Calculated properties

compound & symmetry & case & theory & remark & result & measured \\
\hline
Ti-substituted Pca2₁ ZrO$_2$, 6.25% of cation sites & - & (001) film at +1% biaxial strain, one quasi-random Zr30Ti2O64 cell & DFT (PBEsol) & not checked against measurements & a-axis length 5.301 Å; lattice parameter b 5.080 Å; c-axis lattice parameter 5.031 Å & - \\
wurtzite-structure AlN with 33.3% of its cation sites occupied by La & - & (0001) film at -1% biaxial strain, one quasi-random Al32La16N48 cell & r2SCAN meta-GGA & not checked against measurements & a-axis length 3.352 Å; c-axis lattice parameter 5.457 Å & - \\
polar Pca2₁ HfO$_2$ containing Cr on 12.5% of cation sites together with compensating O-site vacancies on 3.12% of O sites & - & stress-free, one quasi-random Hf28Cr4O62 cell & HSE06 hybrid DFT & not checked against measurements & a-axis length 5.220 Å; lattice parameter b 5.006 Å; c-axis lattice parameter 5.059 Å & - \\
magnesium and niobium co-doped zinc blende GaN, 8.33 at.% Mg and 4.17 at.% Nb on the cation sublattice & - & stress-free, one quasi-random Ga42Mg4Nb2N48 cell & r²SCAN+rVV10 & not checked against measurements & a-axis length 4.522 Å & - \\
anatase-phase TiO$_2$ in which 2 Sc and 2 Ta replace Ti atoms in a cell of 8 formula units & - & lowest arrangement found, stress-free, space group P-1, the ideal anatase cell's axes a ≤ b & DFT-LDA & not checked against measurements & unit-cell dimension a 3.811 Å; b 3.817 Å; c-axis lattice constant 9.820 Å; V/f.u. 35.72 Å3; largest deviation of α, β or γ from 90° 0.2 degrees & - \\
layered hexagonal phase of GaN containing magnesium at 8.33% and titanium at 8.33% of the cation sites, constrained to stay flat & - & stress-free, one quasi-random Ga40Mg4Ti4N48 cell & r2SCAN meta-GGA & not checked against measurements & a-axis length 3.340 Å; c-axis lattice parameter 4.639 Å & - \\
layered hexagonal Ga$_{0.75}$Sc$_{0.25}$N alloyed with La (4.17% of the cation sublattice), flat layers imposed & - & stress-free, one quasi-random Ga34Sc12La2N48 cell & r2SCAN meta-GGA & not checked against measurements & a-axis length 3.454 Å; c-axis lattice parameter 4.666 Å & - \\
CaCo$_2$Si$_2$ & I4/mmm & - & r2SCAN meta-GGA & - & unit cell dimension a 3.8656 Å; c-axis lattice parameter 9.8806 Å & a = 3.916, c = 9.918 Å (X-ray diffraction) \\